Computed values

Within PBE, C15 TiFe2 is found to have a magnetic moment of 0.9 μB per atom. Experimentally, LaFeO3 (Pnma) has a saturation magnetisation of 0.008294 T (weak ferromagnetism of canted antiferromagnet). Experimentally, LaFeO3 (orthorhombic perovskite, Pnma) has an ordered moment of 3.9 μB (for Fe). Within r2SCAN+U, LaFeO3 (space group #140) is found to have a maximum on-site magnetic moment of 3.90 Bohr magnetons, a magnetization of 0.00 T and an energy change from FM to the most stable non-FM ordering of -266 meV per magnetic atom.